DFT results

P (space group R-3m), at 2 GPa; LDA; average volume per atom: 20 Å^3/atom [observed: P (Cmce) at ambient pressure: volume = 19.03 Å³/atom (293 K, diffraction)]
InK4I3Br2 (space group C2/m); r²SCAN; average volume per atom: 41 Å^3/atom
Ba2ZnF6 (space group P-3m1), -0.75% uniaxial strain along [0001]; GGA-PBEsol; lowest q = 0 optical phonon frequency ν_opt (minus sign if imaginary): -69.20 cm⁻¹; relative permittivity εr (electronic contribution, averaged over directions): 2.775; direction-averaged n(0): 1.666; extraordinary minus ordinary refractive index: -0.001
HfSr2S4 (space group Pbam); PET-OMat-S (machine-learned potential); B0: 52 GPa
Cd3Hg2S4Se (space group R3m); GGA-PBEsol; lowest q = 0 optical phonon frequency ν_opt (minus sign if imaginary): 20.71 cm⁻¹
TaSrP2O8 (space group C2/m); PET-OMAD-S (machine-learned potential); average volume per atom: 14 Å^3/atom
Ba5Se4Te (space group Immm); GGA-PBEsol; static dielectric constant: 14
NbS (space group P-6m2), +2% biaxial strain in the (10-10) plane; rev-vdW-DF2; DOS within ~0.2 eV of EF: 0.663 states/eV per atom; mean Fermi velocity ⟨vF⟩: 5.497 10⁵ m/s; strain energy: 13.31 meV per atom; avg. in-plane stress (+ = tension): 6.560 GPa